Calculated properties

* monoclinic Bi$_{2}$GaInS$_{2}$ [Cm, no. 8]: HSE06+D3(BJ) V/N 26.4 Å3/atom
* cubic Cu$_{4}$ZrCd [F-43m, no. 216]: r2SCAN V/N 14.3 Å3/atom
* tetragonal GaCuSr [P4/nmm, no. 129]: MACE-MPA-0 (machine-learned potential) V/N 24.6 Å3/atom
* hexagonal CoIrV [P6$_{3}$/mmc, no. 194], biaxial ε$_{∥}$ = -1.5%, (0001) plane: r2SCAN V/N 12.0 Å3/atom
* tetragonal PdIr$_{2}$Si$_{2}$ [P4/mbm, no. 127]: HSE06 V/N 13.6 Å3/atom
* AlCo2Ni [P4/mmm]: r2SCAN V/N 11.3 Å3/atom
* trigonal ThNa$_{2}$Br$_{3}$Cl$_{3}$ [P31m, no. 157]: r²SCAN+D3(BJ)-ATM V/N 30.9 Å3/atom
* graphite (C) [P63/mmc], +2% uniaxial strain along [1-100]: vdW-DF3-opt1 V/N 8.8 Å3/atom [measured: unstrained C (P63/mmc): volume = 8.82 Å³/atom (diffraction)]